First-principles data

revTPSS gives CsDyZnTe3 (Cmcm) a lattice constant a of 4.374 Å, a lattice constant b of 17.208 Å and a lattice constant c of 11.569 Å. In the lab, it shows a = 4.384, b = 16.709, c = 11.619 Å (153 K, diffraction, on the paper's own axes). r2SCAN0 gives monoclinic CaSi2O5 a lattice constant a of 6.318 Å, a lattice constant b of 8.346 Å, a lattice constant c of 6.528 Å and a cell angle β of 113.36 degrees. When it is measured, a = 6.342 Å (single crystal, single-crystal X-ray diffraction at room pressure, on the paper's own axes). HSE06+D3 predicts that O11 Pb2 Se2 V2 (P-1, No. 2) has a lattice constant a of 6.783 Å, a lattice constant b of 7.136 Å, a lattice constant c of 9.766 Å, a cell angle α of 96.98 degrees, a cell angle β of 93.09 degrees and a cell angle γ of 95.61 degrees. hybrid DFT (HSE06) gives BaTm2CuO5 (Pnma) a lattice constant a of 12.002 Å, a lattice constant b of 5.588 Å and a lattice constant c of 7.057 Å. In experiments on it, a = 12.101, b = 5.628, c = 7.079 Å (diffraction, on the paper's own axes). vdW-DF2 gives iridarsenite (IrAs2) (P21/c) a lattice constant a of 6.355 Å, a lattice constant b of 6.346 Å, a lattice constant c of 6.444 Å and a cell angle β of 112.49 degrees. In the lab, it shows a = 6.055, b = 6.072, c = 6.159 Å (powder, on the paper's own axes). DFT-PBEsol predicts that B1 LaTe has a lattice constant a of 6.390 Å. As measured, it has a = 6.41 Å (rock-salt). RPBE gives the cesium palladium selenide Cs2PdSe8 (I4_1/acd, No. 142) a lattice constant a of 15.965 Å and a lattice constant c of 14.385 Å. DFT (LDA) gives CsCl-type RhGa a lattice constant a of 2.970 Å. In experiments on RhGa (Pm-3m), a = 3.01 Å (CsCl type). r2SCANh predicts that K2Si4O9 wadeite has a lattice constant a of 6.602 Å and a lattice constant c of 9.511 Å. As measured, it has a = 6.612, c = 9.51 Å (diffraction). OFR2 gives orthorhombic PtSi (Pnma) a lattice constant a of 5.614 Å, a lattice constant b of 3.603 Å and a lattice constant c of 5.928 Å. As measured, PtSi (Pnma) has a = 5.61, b = 3.6, c = 5.95 Å (powder, X-ray diffraction, on the paper's own axes). r2SCAN+rVV10 predicts that orthorhombic K3SbS4 has a lattice constant a of 10.585 Å, a lattice constant b of 11.229 Å and a lattice constant c of 7.640 Å. In experiments on it, a = 10.712, b = 11.289, c = 7.705 Å (diffraction, on the paper's own axes). DFT (LDA) predicts that B6P (R-3m) has a lattice constant a of 5.928 Å and a lattice constant c of 11.695 Å. In experiments on it, a = 5.99, c = 11.84 Å (rhombohedral). DFT (LDA) predicts that CoGa2O4 (Imma) has a lattice constant a of 5.601 Å, a lattice constant b of 5.905 Å and a lattice constant c of 8.303 Å. revPBE+D3 gives intermetallic HfRh3 (Pm-3m, No. 221) a lattice constant a of 3.892 Å. Measurements on it find a = 3.912 Å (experimental value quoted from earlier work). optB88-vdW gives C40 TaSi2 (P6422) a lattice constant a of 4.829 Å and a lattice constant c of 6.601 Å. As measured, it has a = 4.782, c = 6.565 Å (CrSi2 type). vdW-DF2 gives Ca(OH)2 (P-3m1) a lattice constant a of 3.645 Å and a lattice constant c of 5.002 Å. As measured, it has a = 3.592, c = 4.906 Å (Cd(OH)2 type, 293 K, neutron diffraction).